Simulation summary

Within PBE+U, LiCo11O17 (R3m) is found to have a volume of 11 Å³ per atom.

trigonal TiMoS2Se2 (P3m1, No. 156) ((0001) biaxial strain, ε = +4.5%) was studied in GFN1-xTB (tight binding) (remark: doubtful: it relaxed to a cell whose proportions differ from the given one's by over 8%), where its volume equals 20 Å³ per atom.

Within PBE+D3(BJ), Sn2GeSiO8 (Pm) is found to have a volume of 11 Å³ per atom.

Within WC, ZrIr2 (Fd-3m) is found to have a volume of 17 Å³ per atom. Experiment gives it a volume of 16.61 Å³/atom (diffraction).